DFT results

In experiments on Fe3Co3Ni4 (alloy, Fm-3m), the saturation moment per atom is 1.459 μB (saturation magnetisation from 60-300 K extrapolated to 0 K). When Fe3Co3Ni4 (space group P3m1) is calculated with r2SCAN+rVV10, the magnetic moment per atom is 1.68 Bohr magnetons per atom.

We ran PBEsol+DMFT on InCoMn$_2$N (space group P4/mmm, tetragonal) ((001)-plane biaxial strain: -1%) and found that its highest long-lived on-site d-electron moment in the paramagnetic (PM) phase is 2.011 μB and its maximum short-time (τ = 0) d-shell moment is 2.666 μB.

When Mo$_2$Lu$_2$C$_3$ (space group C2/m, monoclinic) ((001)-plane biaxial strain: -0.75%) is calculated with DFT (PBEsol), the 589 nm reflectivity is 48.19 %, the index of refraction at 589 nm is 3.413, the extinction coefficient at 589 nm is 2.622, the index of refraction at 193 nm is 2.009 and the extinction coefficient at 193 nm is 2.128.

We ran DFT (PBEsol) on orthorhombic PdGe (5 GPa) and found that its near-Fermi-level density of states (DOS, window half-width ≈ 0.2 eV) is 0.231 states/eV per atom.